Computed values

DFT-r2SCAN run on GdPtSi2 [Immm] finished: E_f = -1.02 eV/atom
r2SCAN+rVV10 run on Ca2Mg2As2O [I4/mmm] finished: magnetic moment = 0.00 Bohr magnetons per atom
DFT-r2SCAN run on Ta4Ir3Pd [P4/mmm] finished: mean atomic volume = 15.9 Å³ per atom
DFT-PBE run on Ga₅As₃Te₃ [Cm] finished: E_f = -0.32 eV/atom
DFT-r2SCAN run on Ni₆Fe₃Si₃O₁₆ [R3m] finished: mean atomic volume = 9.6 Å³ per atom
DFT-PBE run on ZrRuGe [Ima2] finished: mass per unit volume = 8.77 g/cc, decomposition energy (negative if stable) = -119 meV/atom, cohesive energy = 6.35 eV/atom, total DOS at the Fermi energy = 0.40 per eV per atom
DFT-r2SCAN run on CsTlSnBr6 [F-43m] finished: ε_elec from r2SCAN = 3.78
G0W0@r2SCAN run on CaSiN₂ [I4̄2d] finished: calculated direct–fundamental quasiparticle gap difference (G₀W₀, electron–hole interaction neglected) = 0.24 eV
r2SCAN+rVV10 run on Cu2IBr [I-42d] finished: K_0 = 50 GPa
DFT-HSE06 run on Ag₄SiO₄ [I4̄m2] finished: calculated energy gap = 2.02 eV
r2SCAN+U run on Li₃Co₂SbO₆ [C2/m] (remark: the magnetic order is undecided) finished: highest magnetic moment on any atom = 2.61 μB, J_s = 0.00 T, E(lowest non-FM order) − E(FM) = 0.0 meV per magnetic atom
DFT-HSE06 run on LiBO₂ [C222] finished: mean atomic volume = 7.0 Å³ per atom [experiment: LiBO2 (P21/c): volume = 9.26 Å³/atom (diffraction)]
a learned potential, which relaxed it where DFT didn't run on CoFeReO₆ [P4₂nm] finished: relaxed volume (MLIP only) = 10.54 Å³ per atom, formation energy after relaxation with a machine-learned potential only = -1.518 eV/atom, distance to the convex hull for the structure optimised solely with a machine-learnt potential = 74 meV/atom
DD-RSH-CAM with spin-orbit coupling run on BaZnS2 [P3121] finished: calculated E_g^dir − E_g (DD-RSH-CAM) = 0.00 eV
DFT-HSE06 run on Cs2CuInBr6 [Fm-3m] finished: calculated minimum vertical gap between the valence and conduction bands = 0.46 eV
DFT-r2SCAN run on Pb2CdWO6 [C2] finished: magnetic moment = 0.00 Bohr magnetons per atom
DFT-PBE run on Bi₂O₃ [R3̄m] finished: E_f = -0.97 eV/atom [experiment: Bi2O3 (P21/c): formation enthalpy = -573.9 kJ/mol]
DFT-HSE06 run on ZnTi(BO₃)₂ [R3̄] finished: calculated energy gap = 4.52 eV
DFT-r2SCAN run on Ba₃Ti₃O₆(BO₃)₂ [P6̄2m] finished: mass per unit volume = 4.99 g/cc, decomposition energy (negative if stable) = 14 meV/atom, cohesive energy = 6.55 eV/atom
r2SCAN+U run on Cs₂LiFeF₆ [P4/mmm] finished: E_f = -2.91 eV/atom
DFT-HSE06 run on CsLuW₂O₈ [P3̄m1] finished: calculated energy gap = 6.35 eV
DFT-HSE06 run on monazite LaCrO₄ finished: calculated minimum vertical gap between the valence and conduction bands = 2.40 eV
DFT-r2SCAN run on Na₅VO₄F₂ [P2₁] finished: mean atomic volume = 13.1 Å³ per atom
DFT-PBEsol run on Cs₂SrF₄ [Cmce] finished: E_f = -3.20 eV/atom